DFT results

hexagonal In2AlGaO6 (space group P-6m2, no. 187); HSE06@PBE; calculated E_gap: 3.45 eV
hexagonal MoSTe (space group P6_3mc, no. 186); DFT-r2SCAN; calculated E_gap: 0.45 eV
hexagonal Sc2BiAlO6 (space group P-6m2, no. 187); DFT-HSE06; calculated E_gap: 2.92 eV
molybdenum(VI) oxide-II, ε_[010] = +1%, uniaxial; HSE06@PBE; calculated E_gap: 3.26 eV [experimental value: unstrained MoO3 (α, orthorhombic): band gap = 3.0 eV (bulk, approximate value)]
tetragonal SZO; AM05; calculated E_gap: 3.72 eV
monoclinic ZnSiSe3 (space group Cm, no. 8), under 1.5 GPa; HSE06@PBE; calculated E_gap: 1.11 eV
SbVAs2I2 (space group P-6m2); PBE+D3(BJ); calculated E_gap: 0.00 eV
CuGaSeTe, 2D sheet; DFT-HSE06; calculated E_gap: 0.00 eV
TaSnS2 (space group P63/mmc), -1% biaxial strain in the (0001) plane; DFT-PBEsol; calculated E_gap: 0.00 eV [experimental value: unstrained TaSnS2 (P63/mmc): band gap = 0 eV (a metal, no gap)]
cubic copper(I) oxide (space group Pn-3m, no. 224); GW (G0W0 from PBE); calculated E_gap: 1.33 eV [experimental value: band gap = 2.1 eV (cuprite)]
trigonal HgCd2Te3 (space group P3m1, no. 156), lattice fixed to that of HgZn2Te3; PBE+D3(BJ); calculated E_gap: 0.50 eV
BiScO3 (space group R3c), -1.5% biaxial strain in the (0001) plane, other dimensions held; GW (G0W0 from PBEsol); calculated E_gap: 4.00 eV
monoclinic aluminium sulfide (space group Cc, no. 9); HSE06@PBE; calculated E_gap: 3.95 eV [experimental value: Al2S3 (P61): band gap = 4.1 eV]
tetragonal CaBSnN (space group P4/nmm, no. 129); optB88-vdW; calculated E_gap: 0.00 eV
hawleyite (cadmium sulphide), ε_[001] = +1%, uniaxial; HSE06@PBE; calculated E_gap: 2.01 eV [experimental value: unstrained CdS (sphalerite, F-43m): band gap = 2.42 eV (298 K)]
AgAlO2 (space group P63/mmc), +1.5% biaxial strain in the (0001) plane; PBE0@PBE; calculated E_gap: 3.61 eV [experimental value: unstrained AgAlO2 (β, cristobalite type): band gap = 2.95 eV]
rhombohedral Cs2HF (space group R-3m, no. 166), ε_[0001] = -1.2%, uniaxial; WC; calculated E_gap: 3.15 eV
monoclinic AgH4InO4 (space group P2/m, no. 10); HSE06@PBE; calculated E_gap: 2.09 eV
tetragonal Th2BiPTe2 (space group P-4m2, no. 115); PBEsol+SOC; calculated E_gap: 0.00 eV
monoclinic Mg2MnSe3 (space group C2/m, no. 12), -1% (100) biaxial strain; DFT-PBEsol; calculated E_gap: 0.87 eV
monoclinic SnSi3CGe3 (space group Cm, no. 8), -0.75% (010) biaxial strain; DFT-PBEsol; calculated E_gap: 0.00 eV
rhombohedral Hf3V2N5 (space group R-3m, no. 166), +2% (0001) biaxial strain; DFT (LDA); calculated E_gap: 0.00 eV
FeSi-type RuSi (space group P213); rSCAN; calculated E_gap: 0.28 eV [experimental value: band gap = 0.26 eV (electrical transport)]
rhombohedral CdZnNI (space group R3m, no. 160); revPBE; calculated E_gap: 0.00 eV